DFT results

At the r2SCAN level, the (100) surface of MgAg2Cu [I-4m2] (7.9 Å film) shows a surface formation energy of 1.08 J/m2.
At the HSE06 level, a neutral chlorine vacancy (next to 3 Cd) in a sheet of MgCd2Cl6 (27 atoms per supercell) shows a separation of the outermost nuclei along the surface normal of 3.013 Å, an average outward relaxation of the first-neighbor shell around the defect of -0.035 Å and a maximum host-atom displacement of 0.403 Å.
At the r²SCAN+rVV10 level, BaCoF6 [R-3m] shows a calculated widest gap in the density of states around EF of 0.860 eV and a calculated gap between the highest occupied and lowest unoccupied levels of 0.860 eV.
At the RPA@r²SCAN level, Mo6SbAs [Pm-3] shows an enthalpy of mixing ΔH_mix from the Pm-3n end members Mo3As and Mo3Sb of 16.47 meV per atom.
At the PBEsol level, the (0 1 0) facet of Cu7Zn2Ga2 [Imm2] (d_slab = 5.4 Å) shows a surface formation energy of 1.44 J/m2.
At the OFR2 level, a substitutional gold impurity at the platinum site in CaLaPt4 [F-43m] (sublattice concentration 1/16) (remark: doubtful: it includes the strain energy of another functional's geometry) shows a substitution energy E_sub of 0.56 eV.
At the PET-OMat-S (machine-learned potential) level, a substitutional copper impurity at the iron site in TiNbFe4 [F-43m] (sublattice concentration 1/16) shows a substitution energy E_sub of 0.55 eV.
According to PBEsol+SOC, Hf3Co2Cu [P4/mmm] has an electronic density of states near the Fermi level (within about 0.4 eV) of 0.925 states/eV per atom.
According to optPBE-vdW, a 2D form of Zr6PS9Te2 (pair in the far arrangement) (remark: doubtful) has an electron affinity χ of 5.09 eV.
According to LDA, AgCu3Al2 [P3m1] has an electronic density of states near the Fermi level (within about 0.4 eV) of 0.294 states/eV per atom.
According to HSE06, the (0 1 0) facet of PtAg [Pmmn] (d_slab = 9.4 Å) (remark: doubtful: it includes the strain energy of another functional's geometry) has a surface formation energy of 1.02 J/m2.
At the PBEsol level, the (0 1 0) facet of LaYPt2 [Amm2] (d_slab = 5.7 Å) shows an electronic density of states near the Fermi level (within about 0.2 eV) of 0.804 states/eV per atom.
At the TASK level, the (0 1 0) facet of Hf3Rh2PdGaAl2 [Amm2] (d_slab = 6.2 Å) shows a work function φ of 3.85 eV.
According to GAM, the (1 0 0) facet of Sc5Bi [Cmmm] (d_slab = 6.7 Å) has a work function φ of 3.08 eV.
At the LDA level, the (11-20) facet of V4ZnGeC2 [P-6m2] (d_slab = 5.9 Å) shows an electronic density of states near the Fermi level (within about 0.2 eV) of 0.885 states/eV per atom.
According to r2SCAN, Sn5Ge3Si4 [P3m1] has a lattice constant a of 4.203 Å and a unit cell dimension c of 20.97 Å.
According to HSE12s, a neutral palladium-on-indium antisite in Sc4RhPd2In [R-3m] (32 atoms per supercell) has an electronic density of states near the Fermi level (within about 0.4 eV) of 0.468 states/eV per atom.
According to PBEsol, Rb3Li3ZnCd2S6 [F222] has an enthalpy of mixing ΔH_mix from the I-4m2 end members RbLiCdS2 and RbLiZnS2 of -2.072 meV per atom and a hole conductivity effective mass (directional harmonic mean) of 0.765 mₑ.
According to WC, a substitutional mercury impurity at the gold site in AuCuIn2Te4 [I-42m] (sublattice concentration 1/5) has a calculated gap between the highest occupied and lowest unoccupied levels of 0.000 eV.
According to r2SCAN, a substitutional hydrogen impurity at the oxygen site in α-beryllium oxide (sublattice concentration 1/36) has a substitution energy E_sub of 9.47 eV.
According to WC, a substitutional manganese impurity at the zinc site in stannite copper zinc germanium selenide (sublattice concentration 1/4) has a total spin magnetic moment of the cell of 4.926 Bohr magnetons and a maximum spin magnetic moment on a single atom of 4.481 Bohr magnetons.
At the r²SCAN+rVV10 level, a neutral platinum vacancy in CoPtZn2 [P4/mmm] (32 atoms per supercell) shows an electronic density of states near the Fermi level (within about 0.4 eV) of 0.295 states/eV per atom, a spin polarization near EF of -12.75 %, a total spin magnetic moment of the cell of 12.05 Bohr magnetons and a maximum spin magnetic moment on a single atom of 1.700 Bohr magnetons.
At the r²SCAN+D3(BJ) level, BaMgBiH [P4/nmm] shows a hole conductivity effective mass (directional harmonic mean) of 0.291 mₑ.
At the r2SCAN level, the (0 1 0) facet of BeCuGaSe3 [Cm] (d_slab = 7.7 Å) shows a surface formation energy of 0.41 J/m2.
At the r²SCAN+SOC level, the (11-20) surface of TaMoN [R3m] (7.4 Å film) shows an electronic density of states near the Fermi level (within about 0.2 eV) of 0.563 states/eV per atom.
At the PBEsol+DMFT level, Zn substituting for Cd in Cs2CdNiF6 [Fm-3m] (1 in 4) (remark: not the ground state) shows a largest local d moment surviving at long times in the paramagnet of 1.936 Bohr magnetons and a largest instantaneous d-shell magnetic moment of 1.952 Bohr magnetons.
Experimentally, La2MoO6 (I41/acd) has an optical gap of 3.65 eV (at an unstated temperature, by reflection spectroscopy, on a powder). At the LDA level, a substitutional sulfur impurity at the oxygen site (4-fold site) in La2MoO6 [I4_1/acd] (sublattice concentration 1/24) shows a calculated widest gap in the density of states around EF of 1.460 eV and a calculated gap between the highest occupied and lowest unoccupied levels of 1.460 eV.
At the optPBE-vdW level, a substitutional antimony impurity at the phosphorus site in Pu4As3P [Pm-3m] (sublattice concentration 1/4) shows a substitution energy E_sub of 1.16 eV.
At the PBEsol level, the (11-20) facet of InGaAlAs3 [P3m1] (d_slab = 10.3 Å) shows an E_vac − E_VBM of 5.06 eV.
According to r²SCAN+rVV10, a neutral arsenic vacancy (site 2 of 5) in Ga3Al3As5Sb [Pm] (24-atom supercell, referenced to the pure elements) has an E_form of 3.48 eV.
At the r2SCAN level, Zr substituting for Ca (18-fold site) in Ca3Au9Sn2 [C2/m] (1 in 6) shows a lattice constant a of 13.45 Å, a unit cell dimension b of 11.54 Å, a unit cell dimension c of 4.012 Å, a mean distance between the dopant and its 18 nearest neighbours of 3.492 Å and a lattice volume change on a per-atom basis of -2.837 %.
According to HISS, the (0 1 0) facet of Ba3In4Ge2 [C2/m] (d_slab = 9.5 Å) (remark: doubtful: it includes the strain energy of another functional's geometry) has a surface formation energy of 0.70 J/m2.